MgBr<sub>2</sub>, free-standing 2D crystal; PBEsol; conduction band minimum below the vacuum level: 2.51 eV
SrCa<sub>3</sub>Cd<sub>4</sub>Br<sub>16</sub>, free-standing 2D crystal; PBE; theoretical electronic band gap: 3.30 eV
HfSnSe4 (space group P-3m1); PBE; theoretical largest gap near E<sub>F</sub>: 0.271 eV; theoretical highest occupied to lowest unoccupied eigenvalue gap: 0.271 eV
brucite MgH2O2 (space group P-3m1), sheet, 1 layer; optB86b-vdW; harmonic mean of the directional hole effective masses: 1.121 m_e
InAl<sub>2</sub>SbAs<sub>2</sub> (space group Imm2), (100)-oriented surface, film thickness 8.4 Å; r2SCAN; ionisation energy: 5.16 eV
Al<sub>3</sub>GaTe<sub>2</sub>SeS, free-standing 2D crystal; revPBE+D3 (remark: doubtful); ionisation energy: 4.71 eV
AuCuSn<sub>8</sub> (space group C222); PBE; V/N: 25.4 Å3/atom
CsMnCl<sub>3</sub> (space group R3m), neutral Va<sub>Mn</sub> (site 3 of 3), cell size N<sub>atoms</sub> = 30; PBEsol (remark: doubtful: the moment doesn't fit the electron count, so bands are partly filled on this k-mesh); total spin magnetic moment of the cell: 4.76 Bohr magnetons; maximum local spin moment: 4.336 Bohr magnetons
ZrSnTe<sub>4</sub> (space group C2/m); rVV10; V/N: 32.7 Å3/atom
fcc Cu, (311)-oriented surface, film thickness 10.7 Å; PBE; WF: 4.10 eV; vs observed: work function = 4.42 eV ((311) face)
Co4Cu3 (space group P3m1); EAM (force field); Hill-averaged shear modulus G<sub>H</sub>: 59.94 GPa; Hill Young's modulus E<sub>H</sub>: 158.5 GPa; single-crystal elastic constant C11: 238.6 GPa; single-crystal elastic constant C12: 127.6 GPa; single-crystal elastic constant C13: 81.50 GPa; single-crystal elastic constant C33: 279.6 GPa
CuAl<sub>3</sub> (space group P-3m1), (10-10)-oriented surface, film thickness 7.3 Å; PBE; WF: 3.88 eV
CaSb2 (space group P21/m); PBEsol; lattice parameter a: 4.567 Å; b-axis lattice constant: 4.284 Å; unit cell dimension c: 8.609 Å; vs observed: a = 4.74, b = 4.18, c = 9.071 Å (monoclinic, 300 K, powder XRD, on the paper's own axes)
SiSn (space group P63mc), (11-20) surface, 6.3 Å film, hydrogen-capped; MS2; theoretical electronic band gap: 2.36 eV
TiW<sub>3</sub>Cu<sub>4</sub> (space group I4mm); PET-MAD-S 1.6 (machine-learned potential); E<sub>f</sub>: 0.22 eV per atom
2H-WSSe, free-standing 2D crystal, 3L; vdW-DF-cx (remark: doubtful); conduction band minimum below the vacuum level: 3.54 eV